First-principles data

formula	space group	system	theory	result	experimental value
VTa<sub>2</sub>SiC<sub>4</sub>	#160	on the lattice of ZrTa2SiC4	r²SCAN	average DOS within approximately ±0.2 eV of the Fermi level 0.425 states/eV per atom	-
MnCo<sub>3</sub>	#187	on the lattice of WCo3	HSE06	average DOS within approximately ±0.2 eV of the Fermi level 0.176 states/eV per atom; DOS spin polarization near E<sub>F</sub> 28.47 %; max. atomic spin moment m<sub>s</sub> 3.912 μB	unstrained Co0.75Mn0.25 (alloy, Fm-3m): ordered moment 0.6 μB (for Co, average moment)
Sr<sub>2</sub>PdLi	#123	-	r²SCAN	average DOS within approximately ±0.2 eV of the Fermi level 0.649 states/eV per atom; mean Fermi velocity ⟨v<sub>F</sub>⟩ 4.940 10⁵ m/s	-
CrSeS	#156	-	r2SCAN+rVV10	average DOS within approximately ±0.2 eV of the Fermi level 0.506 states/eV per atom; mean Fermi velocity ⟨v<sub>F</sub>⟩ 4.204 10⁵ m/s; DOS spin polarization near E<sub>F</sub> 57.17 %; polycrystalline shear modulus in the Voigt-Reuss-Hill approximation 24.45 GPa; E<sub>VRH</sub> 62.82 GPa; elastic modulus C<sub>11</sub> 121.7 GPa	-